First-principles data

r²SCAN predicts that trigonal BaSrSeSO8 (P3m1) (-0.5% isotropic strain within the (10-10) plane) has a lattice constant c of 7.995 Å, a density of 3.617 g/cm³, a mean distance to the nearest neighbour of 1.736 Å, a shortest distance from Se to its first shell of neighbours of 1.638 Å, a longest distance from Se to its first shell of neighbours of 1.642 Å and a strain normal to the (10-10) plane of 0.656 %.

r²SCAN predicts that monoclinic Cs2HgBr3Cl (Cm) (remark: doubtful: two programs disagree under PBEsol) has a lattice constant c of 8.172 Å.

r²SCAN predicts that tetragonal barium selenide (BaSe3) (P-421m) (under uniaxial strain of +3.6% in the [100] direction) has a lattice constant c of 4.260 Å, a density of 5.299 g/cm³, a mean distance to the nearest neighbour of 2.627 Å, a shortest distance from Se to its first shell of neighbours of 2.383 Å, a longest distance from Se to its first shell of neighbours of 2.383 Å and a mean transverse strain of -1.165 %. As measured, unstrained BaSe3 (BaS3 type, P-421m) has a = 7.28, c = 4.25 Å (X-ray powder diffraction) and a density of 5.52 g/cm³ (X-ray powder diffraction).

r²SCAN gives chalcopyrite CuBS2 (+1.5% isotropic strain within the (100) plane) a lattice constant c of 9.179 Å, a density of 4.027 g/cm³, a mean distance to the nearest neighbour of 2.036 Å, a shortest distance from Cu to its first shell of neighbours of 2.269 Å, a longest distance from Cu to its first shell of neighbours of 2.272 Å and a strain normal to the (100) plane of -1.429 %. In experiments on unstrained CuBS2 (I-42d), a = 5.044, c = 8.947 Å (powder X-ray diffraction).